DFT results

Crystal	Space group	Theory	Theoretical energy band gap [eV]	experiment
Sr3Cr4P4	I4/mmm, no. 139	r2SCAN+rVV10	0.0	-
Na3Y4AgSe4S4	Cm, no. 8	HSE06	2.6	-
K2Cu2HfTe4	C222	DD-r2SCANH with spin-orbit coupling	2.3	-
Ba3Fe2TiO9	P63mc	HSE06	2.2	-
rock-salt MgS	Fm-3m	HSE06	3.8	-
MgB7	Imma, no. 74	HSE06	2.2	band gap = 1.9 eV (single crystal, UV-vis spectroscopy)
ScGeTe3	R-3, no. 148	HSE06	1.0	-
CaBePF	P4/nmm, no. 129	HSE06	2.0	-
NaInGeSe4	Pnma, no. 62	HSE06	2.3	-
Ba3SnSi3Se	R3c	HSE06	1.5	-
Cd4(NO3)F7	C2/m, no. 12	HSE06+D3	3.1	-
PbCu16Cd8Si7Te32	P-42m	HSEsol	0.8	-
defect chalcopyrite HgIn2Te4	I-4	HSE06	1.3	band gap = 0.86 eV
Mg3Mo2O9	Pnma	HSEsol	5.3	-
Sr4Bi2Se	I-42d	DD-r2SCANH with spin-orbit coupling	1.1	-
RbThS2	R-3m, no. 166	r2SCAN	0.0	-
CdSi2As3I	Ama2, no. 40	HSE06	0.0	-
Zn3Ge7P6	I-43m, no. 217	HSE06	0.9	-
NaLiBi2O6	P-1, no. 2	HSE06	2.7	-
Y2O2(CO3)	Cmcm	r2SCAN	4.8	-
HfMoN	P4/nmm	HSE06	0.0	-
SrMg2N2	Pnma	HSE06	3.1	-
Ni8CrGe7Te8O48	P312, no. 149	r2SCAN+U	0.9	-
Zr3Ta2C2N2	P-3m1, no. 164	r2SCAN	0.0	-